Simulation summary

With PBE+D3(BJ), we obtain for indium monotelluride (P63/mmc, #194) a volume of 35.4 Å^3/atom. In experiments on InTe (Fm-3m), the volume is 29.22 Å³/atom (diffraction).
Calculations on corundum-type titanium(III) oxide with PBEsol yield a volume of 10.2 Å^3/atom. Experiment gives it a volume of 10.53 Å³/atom (diffraction).
With r2SCAN, we obtain for Pb6Te2SSe3 (Cm, #8) a volume of 32.2 Å^3/atom.
Calculations on copper tantalum selenide (P-43m, #215) with PET-OMat-S+D3(BJ) (machine-learned potential) yield a volume of 21.5 Å^3/atom.